DFT results

Ni6AlSn2 (space group P-62m); MACE-MPA-0 (machine-learned potential) (remark: without LO-TO splitting); highest-frequency Γ mode without LO–TO splitting: 347 cm⁻¹
CuAl2 (space group P-3m1), fixed NiAl2 cell; EAM (force field) (remark: doubtful: it relaxed to a cell whose proportions differ from the given one's by over 8%; without LO-TO splitting); highest-frequency Γ mode without LO–TO splitting: 282 cm⁻¹
AsSbSe3 (space group Pnma); PET-OMat-S+D3(BJ) (machine-learned potential) (remark: without LO-TO splitting); highest-frequency Γ mode without LO–TO splitting: 238 cm⁻¹
TaAs (space group I4_1md), +1.5% biaxial strain parallel to (110); PET-OMat-S (machine-learned potential) (remark: without LO-TO splitting); highest-frequency Γ mode without LO–TO splitting: 252 cm⁻¹; vs observed: TaAs (I41md): highest zone-centre phonon = 261 cm⁻¹ (at room temperature, by polarised Raman scattering, on a single crystal)
anatase HfO2; MACE-MPA-0 (machine-learned potential) (remark: without LO-TO splitting); highest-frequency Γ mode without LO–TO splitting: 568 cm⁻¹; vs observed: HfO2 (P21/c): highest zone-centre phonon = 773 cm⁻¹ (Raman scattering)
BaSnCO (space group P3m1); rev-vdW-DF2 (remark: without LO-TO splitting); highest-frequency Γ mode without LO–TO splitting: 474 cm⁻¹
AsBiO4 (space group Cmcm); PBE (remark: without LO-TO splitting); highest-frequency Γ mode without LO–TO splitting: 851 cm⁻¹
SnSe, sheet, +1.5% biaxial strain in its plane; PBE (remark: without LO-TO splitting); highest-frequency Γ mode without LO–TO splitting: 197 cm⁻¹